Calculated properties

Within PBEsol, the (100) surface of TiVO4 in P-421m (9.1 Å film) is found to have a largest single-site spin moment (m$_{max}$) of 1.349 μB.
A neutral Sb vacancy (next to 5 S and 1 Te) in a sheet of Sb4S3Te3 (20-atom cell, from the pure elements) was studied in PBE+D3 (remark: doubtful: it includes the strain energy of another functional's geometry), where its defect formation energy equals 1.81 eV.
In the lab, Bi2Te3 (R-3m) shows a band gap of 0.15 eV (rhombohedral tetradymite, spectroscopy). Bi2Te3 in R-3m was studied in HSE06@PBE, where its computed band gap equals 0.53 eV.
Within LAK, a sheet of Sb2SSeTe in R3m, #160 (2 layers) (remark: doubtful) is found to have an IP of 5.00 eV.
The (010) surface plane of beta-silver aluminate (3.4 Å thick layer) was studied in LAK, where its conduction band minimum below the vacuum level equals 4.40 eV.
The (110) surface plane of ordered W$_{0.5}$Mo$_{0.5}$Si$_{2}$ in P4/mmm (6.8 Å thick layer) was studied in r2SCAN, where its average nearest-neighbor distance ⟨d$_{NN}$⟩ equals 2.542 Å, its distance between the top and bottom atomic planes of the slab equals 4.609 Å and its closest atom–atom distance equals 2.512 Å.
SnGeSb$_{2}$TeSe$_{4}$ in Cm was studied in HSE06, where its computed band gap equals 0.18 eV.
The (11-20) surface plane of LaAgZnAs$_{2}$ in P3m1 (6.4 Å thick layer) was studied in HSE06@PBE, where its computed band gap equals 0.97 eV.
In$_{4}$AlGaP$_{2}$As$_{4}$ in P1 was studied in PBEsol, where its average distance between Al and its 4 nearest neighbours equals 2.444 Å.
A N-on-S substitution ($\mathrm{N_{S}}$) in rock-salt barium sulfide (6.25% N-doped) was studied in PBE, where its net spin magnetisation per cell equals 1 μB.
The (10-10) surface plane of ordered In$_{0.5}$Ga$_{0.5}$N in R-3m (5.5 Å thick layer) was studied in SevenNet-0 (machine-learned potential), where its E$_{surf}$ equals 0.89 J m-2.
The (001) surface plane of rock-salt gadolinium antimonide (15.3 Å thick layer) was studied in PBE (remark: doubtful), where its N(E) within ~0.2 eV of E$_{F}$ equals 0.142 states/eV per atom and its DOS spin polarization near E$_{F}$ equals 6.05 %.
Within PBE, a neutral Pd vacancy ($\mathrm{V_{Pd}}$) in cesium tetrachloropalladate(II) in P4/mmm (28-atom supercell) is found to have a net spin magnetisation per cell of 0.000 μB and a largest single-site spin moment (m$_{max}$) of 0.000 μB.
The (010) surface of Mg5ZnO6 in Cmmm (19.0 Å film) was studied in HSE06, where its computed smallest direct gap equals 4.950 eV.
Within PBEsol, a freestanding sheet of ordered GeS$_{1.5}$Se$_{0.5}$ is found to have an a of 3.441 Å, a length of lattice vector b of 5.946 Å and a height difference Δz between the highest and lowest atoms of 2.925 Å.
A freestanding sheet of chromium silicon telluride was studied in LDA+U, where its conduction band minimum below the vacuum level equals 4.83 eV.
ordered Al$_{0.4}$In$_{0.4}$Ga$_{0.2}$P$_{0.6}$As$_{0.4}$ in Pm was studied in MACE-MPA-0 (machine-learned potential), where its compression modulus equals 74 GPa.
rhombohedral zinc indium sulfide was studied in LDA, where its formation energy equals -0.67 eV per atom.
Within PBE, a neutral S vacancy (next to 3 Hf) in HfSnS2Se2 in P3m1 (24-atom cell, from the pure elements) (remark: doubtful: it includes the strain energy of another functional's geometry) is found to have a defect formation energy of 4.09 eV.
A Ni-on-Mn substitution ($\mathrm{Ni_{Mn}}$) in CaMnAsBi in I-4m2 (+3% biaxial strain in the (001) plane (indexed on the ordered cell), 1 in 10) was studied in LDA, where its net spin magnetisation per cell equals 2.909 μB and its largest single-site spin moment (m$_{max}$) equals 3.481 μB.
In experiments on TaNO (C2/m), the volume is 13.51 Å³/atom (diffraction). Within PET-MAD-S 1.6+D3(BJ) (machine-learned potential), gamma-TaNO is found to have a volume of 13.3 A^3/atom.
A sheet of InAlSe2 was studied in revTPSS, where its electron effective mass m* equals 0.60 mₑ.
When MnPtSb (F-43m) is measured, the ordered moment is 4.02 μB (half-Heusler, for Mn, spin moment only, XMCD sum rules). C1b MnPtSb was studied in r2SCAN, where its N(E) within ~0.2 eV of E$_{F}$ equals 0.306 states/eV per atom, its mean Fermi velocity ⟨v$_{F}$⟩ equals 8.083 10⁵ m/s, its DOS spin polarization near E$_{F}$ equals 41.53 % and its largest single-site spin moment (m$_{max}$) equals 4.132 μB.
Within HSE06, a (11-20) surface slab of magnesium silicon arsenide (≈10-Å-thick layer with the outermost As substituted by P, indices in the ordered crystal's lattice basis) is found to have a conduction band minimum below the vacuum level of 4.11 eV.